Simulation summary

Task: estimate the EAM (force field) result for the (10$\bar{1}$0) surface plane of Ni$_2$Cu$_7$ (#162) (15.0 Å film).
Answer: surface energy γ 2.4 J/m²

Task: estimate the HSE06 hybrid DFT result for a substitutional Li impurity at the Mg site (next to 1 Au, 8 Mg and 3 Pt) in Mg$_7$Pt$_2$Au$_2$ (#44) (2.86% Li).
Answer: near-Fermi-level density of states (DOS, window half-width ≈ 0.4 eV) 0.293 states/eV per atom

Task: estimate the HSE06 hybrid DFT result for the (010) surface plane of SrAu$_2$SiSe$_4$ (#23) (19.3 Å film).
Answer: E$_{vac}$ − E$_{CBM}$ 3.8 eV

Q: What does DFT-LDA give for La6As2P3Se (P-1)?
A: The near-Fermi-level density of states (DOS, window half-width ≈ 0.4 eV) is 0.218 states/eV per atom.

Q: What does HISS+SOC give for the (11$\bar{2}$0) surface plane of Ca$_2$AuO$_2$Br (#166) (7.5 Å film)?
A: The calculated energy band gap is 3.9 eV.

Experiment gives TaO2 (P42/mnm) a band gap of 0.3 eV (film, spectroscopic ellipsometry).
Q: What does TASK give for tantalum dioxide (TaO$_2$) (#88)?
A: The calculated largest gap near E$_F$ is 2.278 eV and the calculated HOMO-LUMO energy gap ΔE$_{HL}$ is 0.804 eV.

Task: estimate the HSE06 hybrid DFT result for Zn substituting for Be in BeAg2SnSe4 (I-42m) (1 in 4).
Answer: calculated largest gap near E$_F$ 0.741 eV and calculated HOMO-LUMO energy gap ΔE$_{HL}$ 0.741 eV

Task: estimate the DFT-LDA result for a substitutional As impurity at the Te site (3-fold site) in BaYAgTe$_3$ (#63) (1 in 18) (remark: doubtful: it includes the strain energy of another functional's geometry).
Answer: substitution energy 1.3 eV